When a Co-for-P substitution in wurtzite-derived Mg2N3P (1 in every 6 substituted) is calculated with DFT-HSE06 (remark: doubtful), the computed width of the largest electronic gap close to E_F is 2.289 eV. When undoped Mg2N3P (Cmc21) is measured, the band gap is 5.0 eV (powder, diffuse reflectance).